r2SCAN meta-GGA gives Ta3Zr2NbN3 (Cm) (+1% biaxial strain in the (001) plane) a unit cell dimension a of 5.465 Å, a lattice parameter b of 9.415 Å, a lattice parameter c of 4.997 Å, a density of 11.11 g/cm3, an average distance from each atom to its closest neighbor of 2.183 Å and a shortest Nb–neighbor distance in the first coordination shell of 2.213 Å.

DFT (PBE) predicts that CoCuC2 (Amm2) has a unit cell dimension a of 2.503 Å, a lattice parameter b of 3.902 Å, a lattice parameter c of 7.130 Å, a density of 6.988 g/cm3 and an average distance from each atom to its closest neighbor of 1.715 Å.

DFT (PBEsol) predicts that GeTeSe4 (Cmmm) has a unit cell dimension a of 8.896 Å, a lattice parameter b of 9.115 Å, a lattice parameter c of 3.897 Å, a density of 5.425 g/cm3, an average distance from each atom to its closest neighbor of 2.609 Å and a shortest Ge–neighbor distance in the first coordination shell of 2.556 Å.

DFT (PBEsol) predicts that FeCo3 (P4/mmm) (-1% biaxial strain in the (001) plane) has a unit cell dimension a of 2.434 Å, a lattice parameter c of 7.108 Å, a density of 9.170 g/cm3, an average distance from each atom to its closest neighbor of 2.434 Å, a shortest Co–neighbor distance in the first coordination shell of 2.434 Å and a longest center-to-vertex distance in the Co coordination polyhedron of 2.507 Å.

DFT (PBEsol) predicts that Ti3NiSi4 (Pm) has a unit cell dimension a of 4.940 Å, a lattice parameter b of 3.869 Å, a lattice parameter c of 5.906 Å, a density of 4.751 g/cm3, an average distance from each atom to its closest neighbor of 2.427 Å and an angle β between the conventional lattice vectors a and c of 103.1 degrees.

In the lab, unstrained SrCu2O2 (I41/amd) shows a = 5.48 Å (single crystal, X-ray diffraction) and a density of 5.54 g/cm³ (single crystal, X-ray density, X-ray diffraction). DFT (PBE) gives SrCu2O2 (I41/amd) (-0.8% biaxial strain in the (001) plane) a unit cell dimension a of 5.507 Å, a lattice parameter c of 9.919 Å, a density of 5.447 g/cm3, an average distance from each atom to its closest neighbor of 1.981 Å, a shortest Cu–neighbor distance in the first coordination shell of 1.858 Å and a longest center-to-vertex distance in the Cu coordination polyhedron of 1.858 Å.

DFT (PBEsol) gives ScIn2GaO6 (R3) (+1.5% biaxial strain in the (0001) plane) a unit cell dimension a of 5.427 Å, a lattice parameter c of 13.97 Å, a density of 6.156 g/cm3, an average distance from each atom to its closest neighbor of 2.058 Å, a shortest Sc–neighbor distance in the first coordination shell of 2.097 Å and a longest center-to-vertex distance in the Sc coordination polyhedron of 2.181 Å.

DFT (PBEsol) gives InAlO3 (Pm-3m) a unit cell dimension a of 3.677 Å, a density of 6.338 g/cm3, an average distance from each atom to its closest neighbor of 1.991 Å, a shortest O–neighbor distance in the first coordination shell of 1.839 Å and a longest center-to-vertex distance in the O coordination polyhedron of 1.839 Å.

DFT (PBE) gives Ge3SiO8 (P2) a unit cell dimension a of 4.313 Å, a lattice parameter b of 5.335 Å, a lattice parameter c of 4.770 Å, a density of 5.657 g/cm3, an average distance from each atom to its closest neighbor of 1.847 Å and an angle β between the conventional lattice vectors a and c of 90.66 degrees.

Experiment gives SrCl2 (cubic, Fm-3m) a density of 3.052 g/cm³ (298 K). DFT (PBEsol) gives SrCl2 (Pnnm) a unit cell dimension a of 6.615 Å, a lattice parameter b of 6.646 Å, a lattice parameter c of 4.436 Å, a density of 2.700 g/cm3, an average distance from each atom to its closest neighbor of 2.868 Å and a closest interatomic contact involving strontium of 2.868 Å.

When unstrained PtZn (P4/mmm) is measured, a = 2.864, c = 3.51 Å (diffraction). DFT (PBE) gives L10 PtZn (-2.4% biaxial strain in the (001) plane) a unit cell dimension a of 2.806 Å, a lattice parameter c of 3.659 Å, a density of 15.02 g/cm3, an average distance from each atom to its closest neighbor of 2.699 Å, a shortest Pt–neighbor distance in the first coordination shell of 2.699 Å and a longest center-to-vertex distance in the Pt coordination polyhedron of 2.806 Å.

DFT (PBE) gives SnGeSb4Te8 (Cm) (-2% uniaxial strain along [001]) a unit cell dimension a of 13.94 Å, a lattice parameter b of 6.163 Å, a lattice parameter c of 12.20 Å, a density of 5.923 g/cm3, an average distance from each atom to its closest neighbor of 2.883 Å and a shortest Sn–neighbor distance in the first coordination shell of 2.906 Å.

In the lab, BiOCl (bismoclite, P4/nmm) at ambient pressure shows a density of 7.72 g/cm³. In the lab, BiOCl (tetragonal, P4/nmm) at ambient pressure shows a = 3.891, c = 7.369 Å. PBE+D3(BJ) predicts that tetragonal BiOCl (P4/nmm) (at 6 GPa) has a unit cell dimension a of 3.852 Å, a lattice parameter c of 6.971 Å, a density of 8.362 g/cm3, an average distance from each atom to its closest neighbor of 2.537 Å, a shortest O–neighbor distance in the first coordination shell of 2.305 Å and a longest center-to-vertex distance in the O coordination polyhedron of 2.305 Å.

DFT (PBEsol) predicts that WMo4C5 (Amm2) (+0.8% biaxial strain in the (001) plane) has a unit cell dimension a of 2.833 Å, a lattice parameter b of 14.59 Å, a lattice parameter c of 4.985 Å, a density of 10.12 g/cm3, an average distance from each atom to its closest neighbor of 2.187 Å and a shortest W–neighbor distance in the first coordination shell of 2.183 Å.

r2SCAN meta-GGA predicts that NbMo3N4 (P-3m1) has a unit cell dimension a of 2.871 Å, a lattice parameter c of 11.43 Å, a density of 8.887 g/cm3 and an average distance from each atom to its closest neighbor of 2.183 Å.

PBE+U predicts that MgMnAlO4 (Imma) has a unit cell dimension a of 5.737 Å, a lattice parameter b of 5.815 Å and a lattice parameter c of 8.769 Å.

Experimentally, In2O3 (corundum type, R-3c) at ambient pressure has a = 5.49, c = 14.52 Å and a density of 7.31 g/cm³ (calculated from cell). DFT (PBEsol) gives corundum-type In2O3 (at 2 GPa) a unit cell dimension a of 5.503 Å, a lattice parameter c of 14.46 Å, a density of 7.296 g/cm3, an average distance from each atom to its closest neighbor of 2.124 Å and a ⟨d⟩ from the In site to its 6 NNs of 2.188 Å.

DFT (PBEsol) gives a freestanding sheet of WSe2 a unit cell dimension a of 3.271 Å, an average distance from each atom to its closest neighbor of 2.524 Å and a vertical height h between the lowest and highest atoms of 3.348 Å.

DFT (PBEsol) predicts that Si2CGe (P3m1) has a unit cell dimension a of 3.423 Å, a lattice parameter c of 5.957 Å, a density of 3.869 g/cm3 and an average distance from each atom to its closest neighbor of 2.037 Å.

DFT (PBE) gives Bi4AsO4Br (C2/m) (-3% biaxial strain in the (001) plane) a unit cell dimension a of 12.55 Å, a lattice parameter b of 3.814 Å, a lattice parameter c of 8.330 Å, a density of 9.069 g/cm3, an average distance from each atom to its closest neighbor of 2.424 Å and a shortest Bi–neighbor distance in the first coordination shell of 2.237 Å.

In the lab, NaCl (Fm-3m) shows a = 5.64 Å (cubic) and a density of 2.16 g/cm³ (face-centred cubic). DFT (PBE) gives rock-salt NaCl a unit cell dimension a of 5.685 Å, a density of 2.113 g/cm3, an average distance from each atom to its closest neighbor of 2.842 Å and a closest interatomic contact involving sodium of 2.842 Å.

PBE+U predicts that SrLaVO4 (Aem2) has a unit cell dimension a of 5.692 Å, a lattice parameter b of 5.547 Å and a lattice parameter c of 12.52 Å.

Experimentally, unstrained GeS2 (orthorhombic, Fdd2) has a density of 2.942 g/cm³ (287 K). r²SCAN+D3(BJ) gives GeS2 (Ibam) (+2.4% biaxial strain in the (001) plane) a unit cell dimension a of 6.081 Å, a lattice parameter b of 9.130 Å, a lattice parameter c of 5.852 Å, a density of 2.795 g/cm3, an average distance from each atom to its closest neighbor of 2.228 Å and a shortest Ge–neighbor distance in the first coordination shell of 2.228 Å.

Measurements on unstrained Cu2Al3 (τ3, P-3m1) find a = 4.106, c = 5.094 Å. DFT (PBE) gives Cu2Al3 (P-3m1) (+1.6% biaxial strain in the (0001) plane) a unit cell dimension a of 4.209 Å, a lattice parameter c of 5.011 Å, a density of 4.494 g/cm3, an average distance from each atom to its closest neighbor of 2.478 Å, a shortest Cu–neighbor distance in the first coordination shell of 2.459 Å and a longest center-to-vertex distance in the Cu coordination polyhedron of 2.899 Å.

DFT (PBE) predicts that Fe4PtNi3 (Cmmm) has a unit cell dimension a of 5.133 Å, a lattice parameter b of 7.308 Å, a lattice parameter c of 5.140 Å, a density of 10.24 g/cm3, an average distance from each atom to its closest neighbor of 2.522 Å and a shortest Pt–neighbor distance in the first coordination shell of 2.566 Å.

DFT-LDA gives BaSrTi2O6 (Fm-3m) a unit cell dimension a of 7.818 Å, a density of 5.791 g/cm3, an average distance from each atom to its closest neighbor of 2.116 Å, a shortest Ti–neighbor distance in the first coordination shell of 1.955 Å and a longest center-to-vertex distance in the Ti coordination polyhedron of 1.955 Å.

PBE+D3(BJ) predicts that WMoS4 (P-6m2) (+0.75% biaxial strain in the (0001) plane) has a unit cell dimension a of 3.175 Å, a lattice parameter c of 12.09 Å, a density of 6.420 g/cm3, an average distance from each atom to its closest neighbor of 2.409 Å, a shortest W–neighbor distance in the first coordination shell of 2.412 Å and a longest center-to-vertex distance in the W coordination polyhedron of 2.412 Å.

rev-vdW-DF2 gives PbSiS2F2 (Pmn21) a unit cell dimension a of 4.693 Å, a lattice parameter b of 9.284 Å, a lattice parameter c of 5.666 Å, a density of 4.539 g/cm3 and an average distance from each atom to its closest neighbor of 2.035 Å.

PBE+D3(BJ) predicts that InGaAl2Se6 (P-3m1) has a unit cell dimension a of 3.852 Å, a lattice parameter c of 18.33 Å, a density of 5.022 g/cm3, an average distance from each atom to its closest neighbor of 2.526 Å, a shortest Al–neighbor distance in the first coordination shell of 2.380 Å and a longest center-to-vertex distance in the Al coordination polyhedron of 2.439 Å.

DFT (PBEsol) gives W2MoSi6 (C222) a unit cell dimension a of 4.576 Å, a lattice parameter b of 7.934 Å, a lattice parameter c of 6.593 Å, a density of 8.771 g/cm3, an average distance from each atom to its closest neighbor of 2.556 Å and a shortest Mo–neighbor distance in the first coordination shell of 2.564 Å.

PBE+D3(BJ) predicts that MoSeTe (P-6m2) has a unit cell dimension a of 3.378 Å, a lattice parameter c of 13.18 Å, a density of 7.715 g/cm3, an average distance from each atom to its closest neighbor of 2.621 Å, a shortest Se–neighbor distance in the first coordination shell of 2.548 Å and a longest center-to-vertex distance in the Se coordination polyhedron of 2.548 Å.

DFT (PBEsol) gives NaSr2SiI (P4mm) a unit cell dimension a of 6.079 Å, a lattice parameter c of 5.683 Å, a density of 2.793 g/cm3, an average distance from each atom to its closest neighbor of 3.018 Å, a shortest Sr–neighbor distance in the first coordination shell of 3.060 Å and a longest center-to-vertex distance in the Sr coordination polyhedron of 3.419 Å.